Computed values

Ni5SbS2 (I4/mmm) | DFT-r2SCAN | average volume per atom 14.8 Å³/atom
CuTi2MoO6 (P-1) | r2SCAN+U | average volume per atom 11.5 Å³/atom
1T-HfTe2 (P-3m1) | r2SCAN+D4 | rigidity modulus 19 GPa | modulus of elasticity 44 GPa
NaCaFeO2F2 (P4/nmm) | r2SCAN+U | rigidity modulus 40 GPa | modulus of elasticity 105 GPa
(114)-oriented In2Ge2Te surface (I4_1/amd) | r2SCAN+rVV10 | surface energy γ 0.67 J m⁻²
SnO2 (I4/m) | DFT-r2SCAN | average volume per atom 15.1 Å³/atom; vs observed: SnO2 (P42/mnm): volume = 11.92 Å³/atom (diffraction)
GeSb2Se7 (R-3m) | r2SCAN+rVV10 (remark: the magnetic order is undecided) | magnetic moment per atom 0.00 Bohr magnetons per atom
ZrTaCo2 (Cmcm) | DFT-PBEsol | average volume per atom 14.9 Å³/atom
K4Fe12O19(OH)2 (C2/m) | r2SCAN+U | theoretical bandgap 2.03 eV
Mn4Fe10O21 (C2/c) | r2SCAN+U | formation energy from the elements -1.77 eV atom⁻¹
Y2CoVN4 (P2_1/c) | DFT-r2SCAN | average volume per atom 12.0 Å³/atom
Li3Fe4As4 (P4mm) | DFT-r2SCAN | average volume per atom 16.6 Å³/atom
TaWC2 (P6_3/mmc) | DFT-r2SCAN | bulk elastic modulus 363 GPa
AlTiSe3 (Pm) | r2SCAN+rVV10 (remark: the magnetic order is undecided) | largest atomic magnetic moment 0.84 μB | Js 0.10 T | energy gain of the FM state over the most stable alternative spin configuration 0.0 meV per magnetic atom
AuGaSiO5 (Pmma) | r2SCAN+rVV10 | magnetic moment per atom 0.00 Bohr magnetons per atom
ZrFeAl4 (P4/nmm) | DFT-r2SCAN | theoretical bandgap 0.00 eV